Experiment gives unstrained GaN (P63mc) a volume of 11.52 Å³/atom (diffraction). Calculations on wurtzite gallium nitride (P63mc) (+2.4% biaxial strain in the (11-20) plane) with DFT (r2SCAN) yield a mean atomic volume of 11.8 A^3/atom.

With rSCAN, we obtain for In2GaAs3 (Cm) (Cm order) (remark: doubtful: it includes the strain energy of another functional's geometry) a ΔE relative to the Imm2 configuration of 6.595 meV/atom.

With DFT (PBE), we obtain for NbRu3O8 (Cmmm) a heat of formation of -1.48 eV atom⁻¹.

Calculations on Zr2CSn MAX phase (P63/mmc) (+0.8% uniaxial strain along [11-20]) with DFT (PBE) yield a mean atomic volume of 18.2 A^3/atom.

Calculations on In3PAsSb (Imm2) (+0.75% biaxial strain in the (100) plane) with DFT (PBE) yield a unit-cell edge length a of 4.409 Å, a b lattice parameter of 4.465 Å, a lattice constant c of 18.89 Å, a crystal density of 5.109 g/cm^3, a nearest-neighbor distance averaged over all atoms of 2.688 Å and a shortest Sb–neighbor distance in the first coordination shell of 2.826 Å.

With DFT (PBEsol), we obtain for fluorite-type cobalt disilicide (Fm-3m) (-2% biaxial strain in the (001) plane) (remark: without LO-TO splitting) a maximum zone-center phonon frequency (no LO-TO splitting) of 367 cm⁻¹.

When unstrained InAs (F-43m) is measured, the volume is 27.79 Å³/atom (diffraction). Calculations on WZ indium arsenide (-1% biaxial strain in the (11-20) plane) with PET-OMat-S (machine-learned potential) yield a mean atomic volume of 29.3 A^3/atom.

With PBE+U, we obtain for Pb5HfV4O15 (Pmm2) a unit-cell edge length a of 3.891 Å, a b lattice parameter of 19.28 Å and a lattice constant c of 4.865 Å.